Calculated properties

| formula | space group | case | method | remark | volume [A^3/atom] | experimental value |
|---|---|---|---|---|---|---|
| Ge2 Mg1 O6 Zn1 | R3, No. 146 | - | rigid-ion Morse (force field) | - | 9.8 | - |
| Al1 N6 Sc5 | P2/m, No. 10 | - | SevenNet-l3i5+D3(BJ) (machine-learned potential) | - | 10.8 | - |
| SrPtBi | P-6m2 | at 2 GPa | DFT-r2SCAN | - | 26.9 | - |
| LaGeAlTiO6 | F-43m | - | DFT-PBEsol | - | 11.0 | - |
| A15 Mo3Al | Pm-3n | +1.2% biaxial strain in the (001) plane | DFT-r2SCAN | - | 15.4 | - |
| N2 O1 Si1 Sn1 | Cc, No. 9 | - | SevenNet-0+D3(BJ) (machine-learned potential) | - | 15.1 | - |
| Bi4 Pt1 | P4/nbm, No. 125 | - | DFT-PBEsol | - | 27.6 | - |
| Hf2SSe3 | P3m1 | -0.5% biaxial strain in the (0001) plane | DFT (LDA) | - | 22.4 | - |
| Rh3 Si2 | P-3m1, No. 164 | ε_biax = -2% in the (0001) plane | MACE-MPA-0 (machine-learned potential) | - | 13.9 | - |
| As1 In1 N1 Sc1 | P3m1, No. 156 | - | PET-OMAD-S (machine-learned potential) | - | 20.1 | - |
| Al1 Hf2 N3 | Immm, No. 71 | at a pressure of 12 GPa | DFT-r2SCAN | - | 10.2 | - |
| double perovskite Ba2MgWO6 | Fm-3m | -0.8% biaxial strain in the (001) plane | optB88-vdW | - | 13.5 | unstrained Ba2MgWO6 (Fm-3m): volume 13.32 Å³/atom (diffraction) |
| N6 Ta5 | P63/mcm, No. 193 | - | MACE-MPA-0 (machine-learned potential) | - | 11.2 | volume 10.92 Å³/atom (diffraction) |
| Ba1 I2 | P-3m1, No. 164 | - | MACE-MPA-0+D3(BJ) (machine-learned potential) | - | 50.1 | Ba1 I2 (Pnma): volume 42.18 Å³/atom (diffraction) |
| H2 Th1 V2 | P6/mmm, No. 191 | - | r2SCAN+rVV10 | - | 12.6 | - |
| Ir1 Sb3 | Im-3, No. 204 | - | PET-OMat-S (machine-learned potential) | - | 25.9 | volume 24.73 Å³/atom (diffraction) |
| Cd1 Pb1 Se1 Te1 | P3m1, No. 156 | - | PET-OMAD-S (machine-learned potential) | - | 35.4 | - |
| Fe1 Ni1 Pt1 | P3m1, No. 156 | ε_biax = +1% in the (0001) plane | DFT-PBEsol | - | 12.7 | - |
| Au2 In1 Zr2 | P4/mbm, No. 127 | - | MACE-MPA-0 (machine-learned potential) | - | 21.1 | - |
| Ca2 Mo1 O8 W1 | C2, No. 5 | ε_biax = +1% in the (010) plane | DFT-PBE | - | 14.3 | - |
| Mg5 S3 Se1 Te1 | Imm2, No. 44 | - | DFT (LDA) | - | 25.0 | - |
| Cr4 N5 Nb1 | Immm, No. 71 | - | DFT-PBEsol | - | 9.0 | - |
| Al4 Au1 Pd1 | R-3m, No. 166 | at a pressure of 5 GPa | MACE-MPA-0 (machine-learned potential) | - | 17.2 | - |
| Fe | Fm-3m, No. 225 | - | DFT-PBE | doubtful | 10.3 | volume 11.58 Å³/atom (diffraction) |